Computed values

| compound | space group | case | method | V/N [Å^3/atom] | lab value |
|---|---|---|---|---|---|
| RhCu2 | I4/mmm | - | PET-OMat-S (machine-learned potential) | 12.7 | - |
| GaB4P5 | Cm | -1.2% biaxial strain in the (001) plane | PET-OMat-S (machine-learned potential) | 13.0 | - |
| Sc7Cl10 | C2/m | -1% biaxial strain in the (001) plane | GGA-PBEsol | 23.3 | unstrained Sc7Cl10 (C2/m): volume 23.71 Å³/atom (diffraction) |
| zinc-blende Si0.5Ge0.5 | No. 216 | - | SCAN | 21.3 | - |
| ScSb3SeTe5 | Pm | - | vdW-DF-C09 | 30.9 | - |
| AgAl3La | No. 107 | - | rev-vdW-DF2 | 21.0 | - |
| trigonal tellurium | - | - | GGA-PBEsol | 32.0 | volume 33.99 Å³/atom (diffraction) |
| Au3CuNi2Sn2 | No. 38 | uniaxial strain ε = -2.4% along [100] | PET-OMat-S (machine-learned potential) | 17.2 | - |
| ReSTe | No. 216 | - | GGA-PBE | 22.0 | volume 21.19 Å³/atom (diffraction) |
| ordered Ba0.5Sr0.5ZnOS | No. 38 | - | GGA-PBEsol | 18.0 | - |
| ordered Ba0.5Ca0.5SnO3 | No. 123 | - | GGA-PBEsol | 13.6 | - |
| MoNiTaW | No. 216 | - | EAM (force field) | 15.3 | - |
| N3Nb2Ta | No. 38 | uniaxial strain ε = +1.5% along [010] | GGA-PBEsol | 10.7 | - |
| AsNPbTi | No. 156 | - | PET-OMat-S (machine-learned potential) | 20.0 | - |
| Ag4GaLa2Pb | No. 166 | - | PET-MAD-S 1.6 (machine-learned potential) | 23.1 | - |
| Tl3AsSe2S | Cm | at 2 GPa | GGA-PBEsol | 25.4 | - |